DFT results

When a (110) slab of silicon diselenide [I-42d, No. 122] (film thickness 10.6 Å) is calculated with PET-MAD-S 1.6 (machine-learned potential), the surface energy is 0.5 J m-2. We ran GGA-PBEsol on the neutral Ge_{i} defect in magnesium germanium nitride [P3m1, No. 156] (+1.6% biaxial strain in the (0001) plane of the ordered structure, 36-atom supercell) and found that its largest atomic shift in the host crystal is 1.394 Å. When PdHfSi [Pnma, No. 62] is calculated with r2SCAN meta-GGA, the theoretical energy band gap is 0.0 eV. When a (010) slab of niobium diantimonide [C2/m, No. 12] (film thickness 3.6 Å) is calculated with PET-OMAD-S (machine-learned potential), the surface energy is 1.3 J m-2. When a (110) slab of PdCs2F6 [Fm-3m, No. 225] (film thickness 6.3 Å) is calculated with GGA-PBEsol, the IP is 7.1 eV. We ran GGA-PBEsol on a (100) slab of titanium orthosilicate [Cmmm, No. 65] (film thickness 12.5 Å) and found that its surface energy is 0.8 J m-2. When the (100) surface of KAgTe [P4/nmm] (14.2 Å film) is calculated with GGA-PBEsol, the electron affinity χ is 2.7 eV. We ran GFN1-xTB (tight binding) on B substituting for C in Si3C [R3m] (6.25% B) (remark: doubtful: it relaxed to a cell whose proportions differ from the given one's by over 8%) and found that its DOS within ~0.4 eV of E_F is 0.123 states/eV per atom. We ran GGA-PBEsol on a (11-20) slab of PtPdTe2 [R3m, No. 160] (film thickness 6.0 Å) and found that its vacuum work function is 4.9 eV. When manganese disulfide [P-1, No. 2] is calculated with PET-OMat-S+D3(BJ) (machine-learned potential), the VRH shear modulus G is 33.47 GPa, the modulus of elasticity (Hill average) is 82.37 GPa and the Poisson's ratio from the Hill-averaged bulk and shear moduli is 0.231. We ran PET-MAD-S 1.6 (machine-learned potential) on YGaSc3N5 [Cm] and found that its Y2Sc3N5–Ga2Sc3N5 mixing energy (C2/m endmembers as reference) is 28.19 meV per atom. When a (110) film of cobalt (thickness ≈ 9 Å) is calculated with GGA-PBEsol, the net magnetization is 1.7 μB per atom. In the lab, FeZr2 (I4/mcm) shows a = 6.369, c = 5.591 Å (powder X-ray diffraction). We ran r2SCAN meta-GGA on C16 FeZr2 and found that its length of lattice vector a is 6.226 Å, its c is 5.748 Å, its density is 7.104 g/cm3, its average nearest-neighbour interatomic distance is 2.698 Å and its shortest interatomic distance is 2.698 Å. We ran LAK on a (110) slab of tetragonal silver indium selenide (film thickness 6.6 Å) and found that its IP is 5.9 eV. Experimentally, MnAl2O4 (Fd-3m) has an ordered moment of 3.58 μB (spinel, for Mn, 4.2 K, tetrahedral site, inversion 0.042, not corrected for inversion, neutron diffraction). When MnAl2O4 spinel [Fd-3m] is calculated with r2SCAN+rVV10, the maximum local spin moment is 3.930 μB. We ran GGA-PBEsol on a (111) film of Pd (about 11 Å thick, with Au for the outermost Pd) and found that its average nearest-neighbour interatomic distance is 2.745 Å, its height difference Δz between the highest and lowest atoms is 9.221 Å and its substituent–host nearest-neighbor distance in the film is 2.849 Å. When a (100) slab of MoTiC [I-4m2, No. 119] (film thickness 4.3 Å) is calculated with GGA-PBE, the DOS within ~0.2 eV of E_F is 0.717 states/eV per atom. When TaScBa2O6 [P4/mmm, No. 123] is calculated with GGA-PBEsol, the length of lattice vector a is 4.081 Å and the c is 8.270 Å. When the P_{C} defect (next to 3 Si and 1 Ta) in TaSiC2 [P3m1, No. 156] (doped with 25% phosphorus) is calculated with GGA-PBE, the DOS within ~0.4 eV of E_F is 0.257 states/eV per atom. When PbCoIrCr [F-43m, No. 216] is calculated with PET-OMat-S (machine-learned potential), the bulk modulus is 148 GPa. When a (100) slab of Zn4Se2TeS [I-42m, No. 121] (film thickness 14.2 Å) is calculated with HSE06@PBE, the IP is 5.1 eV. Measurements on Cr4AlCuS8 (orthorhombic distorted breathing pyrochlore, Imm2) find an ordered moment of 2.2 μB (for Cr, 2 K, powder neutron diffraction). We ran RPBE on Cr4AlCuS8 [I-4m2, No. 119] and found that its maximum local spin moment is 2.749 μB. We ran DFT-LDA on Fe12Pt2SiGe [I4/mmm] and found that its net magnetization is 1.7 μB per atom. When NiAl2 [C2/m] is calculated with DFT-LDA (remark: doubtful: it includes the strain energy of another functional's geometry), the ΔH_f is -0.4 eV/atom.